When the hexagonal CuHf6Te2 (10-10) surface in P-62m (19.5 Å thick film) is calculated with MACE-MPA-0 (machine-learned potential), the surface energy is 0.99 J/m^2.
We ran r²SCAN on a Zn_Pt center in orthorhombic CuPtCoTi in Pmmm (substituted fraction x = 1/8) and found that its D(E) averaged from about 0.4 eV below to about 0.4 eV above E_F is 0.583 states/eV per atom.
When the tetragonal Ru2SrBaO6 (100) surface in I-42m (11.1 Å thick film) is calculated with PBEsol, the D(E) averaged from about 0.2 eV below to about 0.2 eV above E_F is 0.639 states/eV per atom, the near-E_F spin polarization is -7.83 % and the largest local spin magnetic moment μ_spin is 0.784 μB.
When a Ca_Ta center in rhombohedral TaLaBa2O6 in R-3 (substituted fraction x = 1/4) is calculated with BLYP, the total magnetic moment per cell is 2.999 μB and the largest local spin magnetic moment μ_spin is 0.332 μB.
We ran LDA on a neutral O vacancy in Ba5Au2O8 in I4/mmm (30-atom cell, from the pure elements) (remark: doubtful: it includes the strain energy of another functional's geometry) and found that its E_form is 2.90 eV.
We ran DD-r²SCANH on a P_O center (5-fold site) in monoclinic TaLi3O4 in P2/c (substituted fraction x = 1/16) (remark: doubtful: the run may have ended in a false, metastable or unconverged electronic or spin state) and found that its computed largest energy gap near the Fermi level is 2.041 eV, its computed occupied-unoccupied gap is 0.000 eV, its total magnetic moment per cell is 0.500 μB and its largest local spin magnetic moment μ_spin is 0.184 μB. In the lab, undoped TaLi3O4 (alloy, Fm-3m) shows a band gap of 4.65 eV.
When Rb2MnI6 in Fm-3m is calculated with WC, the average volume per atom is 36.2 Å³/atom.
We ran r²SCAN on the (001) surface of Ti2Sn in I4/mmm (9.0 Å film) and found that its ⟨d_NN⟩ is 2.833 Å, its z_max − z_min of the slab's atomic positions is 7.243 Å and its shortest interatomic contact is 2.821 Å.